orthorhombic Ni3Sb: calculated and measured properties

Volume
- expt.: 13.02 Å³/atom (diffraction)
- calculated, PET-OMat-S (machine-learned potential): 12.86 Å³/atom
- calculated, r2SCAN: 12.53 Å³/atom
- calculated, PBEsol: 12.4 Å³/atom
- calculated, PBE: 12.98 Å³/atom
- calculated, MACE-MPA-0 (machine-learned potential): 12.86 Å³/atom
- calculated, revTPSS: 12.45 Å³/atom
- calculated, PET-OMAD-S (machine-learned potential): 12.43 Å³/atom

Formation energy
- expt.: -75.3 kJ/mol, or -0.195 eV/atom (formation enthalpy, δ)
- calculated, PBE: -0.152 eV/atom
- calculated, MACE-MPA-0 (machine-learned potential): -0.15 eV/atom
- calculated, the RPA on formation and cohesion (on PBEsol's orbitals): -0.16 eV/atom
- calculated, PBEsol: -0.197 eV/atom
- calculated, r2SCAN: -0.1 eV/atom
- calculated, PET-OMat-S (machine-learned potential): -0.134 eV/atom